Simulation summary

According to DFT-PBE, tetragonal Cu3Pd3Sb2 (copper palladium antimonide) (space group I-4m2) has a density of states N(E) averaged over approximately EF ± 0.2 eV of 0.508 states/eV per atom.
According to DFT-PBEsol, LiIO3 (space group P63) (+3% uniaxial strain along [0001]) has an average volume per atom of 13 Å3/atom. Experimentally, unstrained LiIO3 (P63) has a volume of 13.44 Å³/atom (diffraction).
At the r2SCAN+D3(BJ)-ATM level, wurtzite GaN (space group P63mc) (+1.5% biaxial strain in the (0001) plane) shows an average volume per atom of 12 Å3/atom. In experiments on unstrained GaN (P63mc), the volume is 11.52 Å³/atom (diffraction).
At the DFT-r2SCAN level, orthorhombic Pb3HfTi2O9 (lead hafnium titanium oxide) (space group Cmmm) (at 6 GPa) shows a first-shell O bond distance (max.) of 2.052 Å and a ΔV/V0 of -3.076 %.
According to vdW-DF-C09, triclinic H12CuSiN2O6 (space group P-1) has a net magnetization of 0.0 μ_B/atom.
According to PW91, a two-dimensional crystal of Sb2S3 has an IP of 6.0 eV.
According to DFT-PBEsol, a two-dimensional crystal of Hf2TiSnS8 (hafnium titanium tin sulfide) (+0.5% in-plane uniaxial strain perpendicular to the shortest lattice vector) has an in-plane transverse strain of -0.091 %.
At the DFT-r2SCAN level, monoclinic CoPtGeSi (space group P21) shows a density of states N(E) averaged over approximately EF ± 0.2 eV of 0.356 states/eV per atom.
At the DFT-r2SCAN level, hexagonal HfSiC2 (space group P63mc) shows a calculated E_gap of 1.4 eV.
According to HSE06@PBE, tetragonal Li3AgCl3Br (space group I4mm) (-1% uniaxial strain parallel to [110]) has a calculated E_gap of 3.9 eV.
According to AM05, hexagonal ZnTe (zinc telluride) (space group P63/mmc) has a density of states N(E) averaged over approximately EF ± 0.2 eV of 0.298 states/eV per atom and a mean Fermi velocity ⟨vF⟩ of 5.130 10⁵ m/s.
At the MACE-MPA-0+D3(BJ) (machine-learned potential) level, trigonal BiGa2N3 (bismuth gallium nitride) (space group P3m1) shows a Hill-averaged shear modulus GH of 38.25 GPa, a Young's modulus E in the Hill approximation of 104.7 GPa, a single-crystal elastic constant C11 of 235.8 GPa, a single-crystal elastic constant C12 of 92.75 GPa, a single-crystal elastic constant C13 of 73.29 GPa and a single-crystal elastic constant C33 of 249.7 GPa.